First-principles data

Formula	Space group	Case	Method	Remark	V/N [Å³ per atom]	experiment
InSc2YN4	I4/mmm	+1% strain applied along the [110] axis	DFT-PBEsol	-	12.5	-
Al3Cu	P21/m	-	DFT-r2SCAN	-	14.6	-
SnRh2Ba	R-3m	+0.75% strain applied along the [0001] axis	r²SCAN+SOC	-	25.5	-
InAgLaSr	F-43m	-	vdW-DF-cx	-	29.3	-
Nb5Cr	Cmmm	-	r²SCAN-L	-	17.0	-
Sc3LuO6	R3	-	DFT-PBEsol	-	11.9	-
Ga5PAs2Sb2	Imm2	-	HSE12s	-	24.6	-
ordered Hf0.5Zr0.5Zn	P4mm	-	vdW-DF3-opt2	-	18.0	-
AlInPAs	Pmm2	biaxially strained by +1% in the (001) plane	DFT-PBEsol	-	24.2	-
CsHSe	Pm	-	r²SCAN+rVV10	-	28.4	-
MgBa2S2Br2	I4/mmm	-	DFT-PBEsol	-	28.3	-
chromium(II) sulfide	P63/mmc	-	DFT-PBEsol	not the ground state	13.4	volume 14.81 Å³/atom (diffraction)
InMg7	Fm-3m	-	AM05	-	22.6	-
Y4SrBaO8	F-43m	-	GAM	-	17.7	-
Li2KRbS2	P4mm	-	DFT-PBEsol	-	21.9	-
HfRuCoZn	F-43m	-	HSEsol	-	13.9	-
Tl2Al3P3S3	Pm	-	PET-OMAD-S+D3(BJ) (machine-learned potential)	-	22.5	-
Mg3BeTe4	P-43m	-	DFT-PBEsol	-	30.3	-
ordered Ni2Si0.5Ge0.5	Imma	-	DFT-r2SCAN	-	11.7	-
lithium peroxide	P42/mnm	-	PET-MAD-S 1.6 (machine-learned potential)	-	9.6	LiO (P63/mmc): volume 8.47 Å³/atom (diffraction)
titanium aluminide	Fd-3m	-	DFT-HSE06	doubtful	16.4	-
TeBr3	Cm	-	r²SCAN+D3(BJ)	-	34.4	-
Al4InPAs4	R3m	biaxially strained by +3% in the (0001) plane	GFN1-xTB (tight binding)	-	23.4	-
ordered Hf0.75Zr0.25S2	Pm	-	PET-MAD-S 1.6+D3(BJ) (machine-learned potential)	-	22.6	-
YLa2Ag	P4/mmm	-	optB88-vdW	-	30.2	-
Mo6SnPt	Pm-3	-	DFT (LDA)	-	15.4	-
TaZrSi2	Pmc21	-	DFT (LDA)	-	15.8	-
bismuth tantalate	I41/a	-	HISS	-	13.2	BiTaO4 (Pnna): volume 13.72 Å³/atom (diffraction)
PtSrGe3	I4mm	under 5 GPa pressure	MACE-MPA-0 (machine-learned potential)	-	20.0	-
Al2B3P4Sb	R3m	-	PET-OMAD-S (machine-learned potential)	-	16.2	-
YAgGa2Al	I-4m2	-	DFT-PBEsol	-	18.5	-
GaRh2Zr	I4/mmm	-	PET-OMat-S (machine-learned potential)	-	15.8	-